Within HSEsol, zinc-blende BP (F-43m) (+1.12% shear strain between [110] and [001]) is found to have a theoretical Eg (direct) of 4.188 eV. As measured, BP (F-43m) has a smallest direct gap of 4.25 eV (film, photo- and electroreflectance).